Calculated properties

TiSi$_{2}$C$_{3}$ (space group I$\bar{4}$m2, No. 119) by HSE06 → computed lowest direct bandgap 1.698 eV
PbZrO$_{3}$ (space group R$\bar{3}$, No. 148) by r2SCAN → computed lowest direct bandgap 4.077 eV
Ba$_{3}$SrTa$_{2}$O$_{9}$ (space group P$\bar{3}$m1, No. 164), (0001) plane strained biaxially by -2% by HSE12s → computed lowest direct bandgap 5.319 eV
Ga3BP3Sb (space group Amm2) by r2SCAN → computed lowest direct bandgap 1.115 eV
Rb4HIBr2 (space group P2/m) by PBEsol+D3(BJ) → computed lowest direct bandgap 3.293 eV
BaCaZnP$_{2}$ (space group Cmc2$_{1}$, No. 36) by HSE06 → computed lowest direct bandgap 1.372 eV
Mg2SnGeN4 (space group Pmn21) by PBEsol → computed lowest direct bandgap 1.438 eV
Cs$_{4}$HgP$_{2}$ (space group R$\bar{3}$m, No. 166) by evGW0@r²SCAN → computed lowest direct bandgap 1.914 eV
ordered Ca$_{2}$PCl$_{0.5}$Br$_{0.5}$ (space group P2/m, No. 10) by DSH → computed lowest direct bandgap 2.952 eV
CsCuS (space group P6$_{3}$/mmc, No. 194) by PBEsol → computed lowest direct bandgap 0.669 eV
SnO$_{2}$ (space group I$\bar{4}$, No. 82) by GW (G0W0 from r²SCAN) → computed lowest direct bandgap 4.824 eV [experiment: SnO2 (P42/mnm): band gap = 3.54 eV]
HfSnPt2Se8 (space group P2/m) by LDA → computed lowest direct bandgap 0.706 eV
In4GaP4Sb (space group Imm2), at 3 GPa by HSE06 → computed lowest direct bandgap 0.998 eV
Sr$_{2}$LuAgF$_{8}$ (space group I4/mmm, No. 139) by DD-RSH-CAM → computed lowest direct bandgap 9.050 eV
BaBi$_{2}$Al$_{2}$O$_{7}$ (space group R32, No. 155) by r2SCAN → computed lowest direct bandgap 3.920 eV
MgLa$_{2}$GeO$_{6}$ (space group C2/m, No. 12) by PBEsol+U → computed lowest direct bandgap 4.023 eV
BeZnSe$_{2}$ (space group Pmc2$_{1}$, No. 26) by DD-r²SCANH → computed lowest direct bandgap 3.901 eV
Pb$_{3}$HgS$_{2}$Te$_{2}$ (space group P3m1, No. 156) by HSE06 → computed lowest direct bandgap 1.373 eV, direction-averaged hole mass m$_{h}$ (harmonic mean) 0.952 mₑ
Tl$_{2}$LiYI$_{6}$ (space group Fm$\bar{3}$m, No. 225) by N12 → computed lowest direct bandgap 2.469 eV
orthorhombic LaScO3 (space group Pnma) by RS-DDH → computed lowest direct bandgap 6.316 eV [experiment: band gap = 6.0 eV (onset of optical conductivity)]
LuCuO$_{2}$ (space group P6$_{3}$/mmc, No. 194) by HLE16 → computed lowest direct bandgap 3.706 eV
Cd$_{3}$SSe$_{2}$ (space group I$\bar{4}$m2, No. 119) by PBEsol → computed lowest direct bandgap 0.613 eV
ordered In$_{0.2}$Al$_{0.8}$Sb (space group R3m, No. 160) by optB88-vdW → computed lowest direct bandgap 0.744 eV
LaAgMo2O8 (space group I-4), at 20 GPa by LDA → computed lowest direct bandgap 1.820 eV